DFT results

Formula, Symmetry, System, experiment, Theory, Result
Heusler Co2FeSn, Fm-3m, (331) surface, -, r²SCAN, γ_surf 1.90 J/m²
Hf2B2N, R-3m, -, -, r²SCAN, formation energy from the elements -1.36 eV atom⁻¹
PtSnS, R3, -, -, r²SCAN, theoretical direct gap Eg^dir 0.49 eV
Hf3CN, R3m, -, -, PBEsol, elastic shear modulus 80 GPa; modulus of elasticity 211 GPa
CaAu2, Imma, (121) surface, -, PBEsol, work function φ 3.63 eV
PKU-5 (Al4B6O15), -, -, -, HSE06, theoretical direct gap Eg^dir 7.95 eV
Sc3Ti4Ge2N10, P-1, -, -, r²SCAN, formation energy from the elements -1.30 eV atom⁻¹
CoAuO2, R-3m, "wavelength: 530, thickness: 600, diameter: 10, bias: 0.5, gap: HSE06, bands: semilocal", -, "HSE06, with r²SCAN's spin-orbit correction", theoretical band gap energy Eg of the photodiode material 1.27 eV
(213) La9Bi7O16Se8 surface, Amm2, -, -, r²SCAN, γ_surf 0.69 J/m²
SnSb2Te4, R3m, -, SnSb2Te4 (R-3m): volume 31.94 Å³/atom (diffraction), r²SCAN+rVV10, cell volume per atom 32.7 Å^3/atom
FeNi2, I41/amd, -, "FeNi2 (awaruite, Pm-3m): density 8.1 g/cm³ (natural mineral, specific gravity, minor Co, S and SiO2)", r²SCAN, ρ 8.78 g/cm^3; decomposition energy ΔEd (compound minus competing phases) 15 meV/atom; cohesive energy 4.75 eV atom⁻¹; density of states at the Fermi level 0.94 per eV per atom
La3AlTiS7, P63, -, -, r²SCAN, incompressibility 59 GPa
SrRu2As2, I4/mmm, -, -, r²SCAN, magnetic moment per atom 0.00 Bohr magnetons per atom
(001) KCoAs surface, P4/nmm, -, -, r²SCAN, γ_surf 0.15 J/m²
Cs4Cd2GeSiTe8, P-42m, -, -, HSE06, theoretical bandgap 1.64 eV
CaTaN2, R-3m, -, -, r²SCAN, lowest principal plasma energy 3.94 eV; middle principal plasma frequency normalised by the highest 1; fraction of incident solar radiation absorbed by a flat surface 50 %; visible light transmittance of a film 200 nm thick 1 %; plasmonic quality factor −ε1/ε2 at 555 nm 0.00; reflectance (555 nm) 26 %
Hf2NiAs2, P63/mmc, -, -, r²SCAN, formation energy from the elements -0.98 eV atom⁻¹
(100) PbGe3O8 surface, Cmmm, -, -, r²SCAN, γ_surf 0.89 J/m²
Ba3SrGa3Al3O12Te, R3c, -, -, r²SCAN, incompressibility 81 GPa
InGeSe, R-3m, -, -, HSE06+D3, theoretical direct gap Eg^dir 0.78 eV; ρ 5.61 g/cm^3; decomposition energy ΔEd (compound minus competing phases) 13 meV/atom
ScNbB4, P6/mmm, -, -, r²SCAN, "r2SCAN electron-phonon resistivity at room temperature in the lowest-resistivity direction 6.90 μΩ cm; maximum-to-minimum directional resistivity ratio from the r²SCAN functional 1.76; phonon contribution to the resistivity at 77 K (Ziman formula, r2SCAN meta-GGA) 0.35 μΩ cm; r2SCAN relative temperature coefficient of the electron-phonon resistivity, d(ln ρ)/dT, at room temperature 0.525 % per K; Drude relaxation time at room temperature (r2SCAN) 30.9 fs; plasma energy ħω_p (r2SCAN) 4.43 eV"
LiCuO2, C2/m, temperature: 300, -, r²SCAN+U, "phonon thermal conductivity κph in the direction where it is highest, from the Boltzmann equation with r2SCAN+U at room temperature 33.18 W/m-K; orientation-averaged κph at room temperature with all elements monoisotopic (Boltzmann transport, r2SCAN with a Hubbard U correction) 15.72 W/m-K; four-phonon contribution to the total scattering rate of heat-carrying phonons at room temperature (BTE, r2SCAN+U) 15.1 %; thermal-conductivity-weighted median phonon mean free path Λ50 at room temperature (Boltzmann transport, r2SCAN with Hubbard U) 15.8 nm; κL along a at room temperature (BTE, r2SCAN+U) 6.18 W/m-K; lattice thermal conductivity along the b axis at room temperature (BTE, r2SCAN+U) 33.18 W/m-K"
TaMo, Cmmm, -, -, G₀W₀@r²SCAN, "τe at 2 eV (G₀W₀) 16.9 fs; electron λ_inel (2 eV, G₀W₀) 10.3 nm; electron λ_inel (5 eV, G₀W₀) 1.1 nm; G0W0 quasiparticle lifetime of holes 2 eV below the Fermi level 5.5 fs; hole λ_inel (2 eV, G₀W₀) 1.7 nm"
CaZr2O5, P21/c, -, -, r²SCAN with independent particles and HSE06's gap, Abbe number 41.7; polarization-dependent absorption edge shift 0.24 eV; ion-clamped dielectric constant within the independent-particle approximation (IPA) 4.46; absorption coefficient at 589 nm 0.00 per μm
CuAu3Ga4Te8, P-4, -, -, r²SCAN+rVV10, ρ 7.02 g/cm^3; cohesive energy 3.23 eV atom⁻¹
(311) spinel CdAl2O4 surface, -, -, -, r²SCAN, γ_surf 1.37 J/m²
CaFeB4, Pbam, -, -, r²SCAN, theoretical bandgap 0.00 eV
(101) Rb3Cu5Se5 surface, Imm2, -, -, r²SCAN+rVV10, γ_surf 0.31 J/m²
Zn2TaN3, Cmc21, -, -, HSE06, magnetic moment per atom 0.00 Bohr magnetons per atom
Na2BaS4, I4/mcm, -, -, r²SCAN+rVV10, ρ 3.03 g/cm^3; decomposition energy ΔEd (compound minus competing phases) 41 meV/atom; cohesive energy 3.66 eV atom⁻¹
antiperovskite Rb3AuO, Pm-3m, -, volume 33.29 Å³/atom (diffraction), r²SCAN, cell volume per atom 33.4 Å^3/atom
Ti4Ta3N8, P-1, -, -, r²SCAN, ρ 9.03 g/cm^3; cohesive energy 7.01 eV atom⁻¹; density of states at the Fermi level 0.27 per eV per atom